DFT results

r²SCAN predicts that wurtsalt ZnZrN2 in P3m1 has a magnetic moment per atom of 0.00 μ_B/atom.
r²SCAN gives MgZrO3 (magnesium zirconium oxide) in R-3 a magnetic moment per atom of 0.00 μ_B/atom.
r2SCAN+rVV10 predicts that chalcopyrite MgSiAs2 has a magnetic moment per atom of 0.00 μ_B/atom.
r2SCAN+rVV10 predicts that LaBi in Fm-3m has a magnetic moment per atom of 0.00 μ_B/atom.
r²SCAN gives AgCdAlTe3 (silver cadmium aluminum telluride) in Cm a magnetic moment per atom of 0.00 μ_B/atom.
r²SCAN predicts that rutile NbO2 in P42/mnm has a magnetic moment per atom of 0.00 μ_B/atom.
r²SCAN predicts that Nb6SnSb in Pm-3 has a magnetic moment per atom of 0.00 μ_B/atom.
r²SCAN predicts that NASICON-type KHf2(PO4)3 has a magnetic moment per atom of 0.00 μ_B/atom.
r²SCAN gives FeGe (iron germanide) in P4/mmm a magnetic moment per atom of 0.00 μ_B/atom. As measured, FeGe (B20, P213) has a saturation moment per atom of 0.5 μB (bulk, field-saturated helimagnet).
r2SCAN+rVV10 predicts that HfTaSe4 (hafnium tantalum selenide) in C2/m has a magnetic moment per atom of 0.00 μ_B/atom.
r²SCAN gives CdZnGe2P4 in I-4 a magnetic moment per atom of 0.00 μ_B/atom.
GGA-PBEsol gives YSc3O6 (yttrium scandium oxide) in Ia-3 a magnetic moment per atom of 0.00 μ_B/atom.
r²SCAN gives intermetallic Fe5Ir3 in Cmmm a magnetic moment per atom of 2.31 μ_B/atom.
r²SCAN predicts that arsenopyrite-type FeAsTe has a magnetic moment per atom of 0.00 μ_B/atom.
r²SCAN predicts that intermetallic ScZr2In in I4/mmm has a magnetic moment per atom of 0.00 μ_B/atom.
r²SCAN predicts that intermetallic Zn3Al2 in R-3m has a magnetic moment per atom of 0.00 μ_B/atom.
r²SCAN predicts that intermetallic Ti4ZnGa3 in Fmmm has a magnetic moment per atom of 0.00 μ_B/atom.
r²SCAN predicts that Co2CuGe2 (cobalt copper germanide) in Pmma has a magnetic moment per atom of 0.18 μ_B/atom.
r2SCAN+rVV10 predicts that Cu2SiTe3 in Imm2 has a magnetic moment per atom of 0.00 μ_B/atom.
r2SCAN+rVV10 predicts that Sn4GeTe4Se in R3m has a magnetic moment per atom of 0.00 μ_B/atom.
r²SCAN predicts that HfCuGeAs in P4/nmm has a magnetic moment per atom of 0.00 μ_B/atom.
r²SCAN gives intermetallic ZrNiGa in P-62m a magnetic moment per atom of 0.00 μ_B/atom.
r2SCAN0 gives ScAlO3 perovskite a magnetic moment per atom of 0.00 μ_B/atom.
r²SCAN gives Hf6N (hafnium nitride) in P-31m a magnetic moment per atom of 0.00 μ_B/atom.
r²SCAN gives dolomite-type BaTi(BO3)2 a magnetic moment per atom of 0.00 μ_B/atom.
r²SCAN gives Ag2InGaTe4 (silver indium gallium telluride) in I-4 a magnetic moment per atom of 0.00 μ_B/atom.
r²SCAN gives lithiowodginite (LiTa3O8) a magnetic moment per atom of 0.00 μ_B/atom.
r²SCAN gives alpha-ThSi2-type LaSi2 a magnetic moment per atom of 0.00 μ_B/atom.
r²SCAN gives SmCrO4 (samarium chromium oxide) in I4_1/amd (remark: 4f moments left out; the magnetic order is undecided) a magnetic moment per atom of 0.17 μ_B/atom.
r2SCAN+rVV10 predicts that intermetallic CrNi8 in I4/mmm has a magnetic moment per atom of 0.80 μ_B/atom. Measurements on CrNi8 (alloy, Fm-3m) find a saturation moment per atom of 0.0415 μB (5 K, SQUID magnetometry).
r²SCAN predicts that double perovskite Ba2InSbO6 has a magnetic moment per atom of 0.00 μ_B/atom.
r2SCAN+rVV10 gives K2Ca(SeO3)2 in R-3m a magnetic moment per atom of 0.00 μ_B/atom.